At the PET-OMAD-S (machine-learned potential) level, SnGa4Sb2Se (I-42m, No. 121) shows a mean atomic volume of 27 Å3/atom. According to PET-OMat-S (machine-learned potential), NbMoVC3 (Imm2, No. 44) has a mean atomic volume of 10 Å3/atom. At the MACE-MPA-0+D3(BJ) (machine-learned potential) level, ordered WSe1.25S0.25Te0.5 (P1, No. 1) shows a mean atomic volume of 21 Å3/atom. At the PET-MAD-S 1.6 (machine-learned potential) level, 9R-BaSiO3 (-1.5% uniaxial deformation along [1-100]) shows a mean atomic volume of 12 Å3/atom. According to PBEsol, ordered Sr0.75Ca0.25O (Pm-3m, No. 221) has a mean atomic volume of 16 Å3/atom. According to HSE06, Fe4W (I4/mmm, No. 139) has a mean atomic volume of 13 Å3/atom. According to LDA, ZrCo2Ge2 (I4/mmm, No. 139) ((110) biaxial strain, ε = +0.8%) has a mean atomic volume of 14 Å3/atom. At the PBEsol level, Zn2MgO3 (P3m1, No. 156) shows a mean atomic volume of 12 Å3/atom. At the optPBE-vdW level, Mo2Hf3TiC3 (P3m1, No. 156) shows a mean atomic volume of 15 Å3/atom. According to HSE06, AgPt4 (R-3m, No. 166) has a mean atomic volume of 15 Å3/atom. At the PBEsol level, γ-Si3N4 (Fd-3m, No. 227) (+2.4% uniaxial deformation along [001]) shows a mean atomic volume of 8 Å3/atom. Experiment gives unstrained Si3N4 (P63/m) a volume of 10.40 Å³/atom (295 K, diffraction). According to r2SCAN, SnCu2Mg3 (P4/mmm, No. 123) has a mean atomic volume of 18 Å3/atom. According to rev-vdW-DF2, AgCaP (P63/mmc, No. 194) has a mean atomic volume of 21 Å3/atom. Measurements on AgCaP (P-62m) find a volume of 19.93 Å³/atom (diffraction). According to r2SCAN+SOC, B2 RuTi (-3% uniaxial deformation along [111]) has a mean atomic volume of 14 Å3/atom. Experimentally, unstrained RuTi (Pm-3m) has a volume of 14.42 Å³/atom (diffraction). At the PET-OMat-S (machine-learned potential) level, MgSrSSe (R3m, No. 160) shows a mean atomic volume of 24 Å3/atom. At the HISS level, AlAgAu2 (P4/mmm, No. 123) shows a mean atomic volume of 17 Å3/atom.